Calculated properties

Within MACE-MPA-0 (machine-learned potential), SnNiCu₂ (Pm) (under uniaxial strain of +1% in the [100] direction) is found to have a volume of 13.9 Å3/atom. When unstrained SnNiCu2 (Fm-3m) is measured, the volume is 13.26 Å³/atom (diffraction).
LaZn2 (Imma) (+1.6% biaxial strain in the (001) plane) was studied in PET-OMAD-S (machine-learned potential) (remark: doubtful: it relaxed to a cell whose proportions differ from the given one's by over 8%), where its volume equals 20.6 Å3/atom. Experiment gives unstrained LaZn2 (Imma) a volume of 23.00 Å³/atom (diffraction).
Si₂CGe (P4̄m2) was studied in DFT (PBE), where its volume equals 15.3 Å3/atom.
ordered Hf₀.₅Zr₀.₅C (R3̄m) was studied in r2SCAN meta-GGA, where its volume equals 12.8 Å3/atom.
Within DFT (PBEsol), MoW₂Si₆ (C222) (under uniaxial strain of -1.5% in the [001] direction) is found to have a volume of 13.2 Å3/atom.
diniobium pentoxide (I4/mmm) was studied in r2SCAN+rVV10, where its volume equals 18.8 Å3/atom. Experiment gives Nb2O5 (C2/c) a volume of 11.91 Å³/atom (diffraction).
InBNSb (P3m1) was studied in DFT (PBEsol), where its volume equals 17.1 Å3/atom.
Within SevenNet-0 (machine-learned potential), MoTi₃Si₂C₆ (C2) (ε_biax = -1% in the (001) plane) is found to have a volume of 12.0 Å3/atom.
ordered GaSb₀.₂₅As₀.₇₅ (P4̄3m) (under uniaxial strain of -1.5% in the [110] direction) was studied in PET-OMAD-S (machine-learned potential), where its volume equals 23.9 Å3/atom.
Within DFT (PBE), PbCuKN₂ (P4̄m2) is found to have a volume of 20.2 Å3/atom.
Ga₂YLaO₆ (P4/mmm) (at 6 GPa) was studied in DFT-LDA, where its volume equals 10.7 Å3/atom.
Within DFT (PBEsol), SrCaF4 (R-3m) is found to have a volume of 14.6 Å3/atom.
WZrN (Cm) was studied in PET-MAD-S 1.6 (machine-learned potential), where its volume equals 13.7 Å3/atom.
NbMnSi₂ (P2₁) (under uniaxial strain of +0.8% in the [010] direction) was studied in MACE-MPA-0 (machine-learned potential), where its volume equals 14.5 Å3/atom.
Within DFT (PBE), SiSn (I-4m2) is found to have a volume of 27.6 Å3/atom.
Cu₃Ag₂Pt (P4mm) was studied in PET-OMat-S (machine-learned potential), where its volume equals 14.4 Å3/atom.
Within PET-OMat-S (machine-learned potential), MoVTaO₈ (Cm) (under uniaxial strain of -1% in the [001] direction) is found to have a volume of 13.7 Å3/atom.
Hf3S4Se2 (P-3m1) (+0.5% biaxial strain in the (0001) plane) was studied in SevenNet-0+D3(BJ) (machine-learned potential), where its volume equals 22.4 Å3/atom.
Within DFT (PBEsol), Y3GeF5 (P-62m) is found to have a volume of 17.2 Å3/atom.
Within PET-MAD-S 1.6 (machine-learned potential), Ge₇C (P3m1) is found to have a volume of 20.1 Å3/atom.
ordered Sn₀.₂₅Ge₀.₇₅Se (Cm) was studied in SevenNet-l3i5 (machine-learned potential), where its volume equals 25.3 Å3/atom.
lanthanum indium oxide (R3̄c) (under uniaxial strain of -1% in the [0001] direction) was studied in DFT (PBEsol), where its volume equals 13.8 Å3/atom. In the lab, unstrained LaInO3 (Pnma) shows a volume of 13.97 Å³/atom (295 K, diffraction).
Si5C (I-4m2) (+2% uniaxial strain along [001]) was studied in PET-MAD-S 1.6 (machine-learned potential), where its volume equals 16.5 Å3/atom.
AlTaO4 (I41/a) was studied in DFT (PBE), where its volume equals 9.8 Å3/atom. In the lab, AlTaO4 (C2/m) shows a volume of 11.73 Å³/atom (diffraction).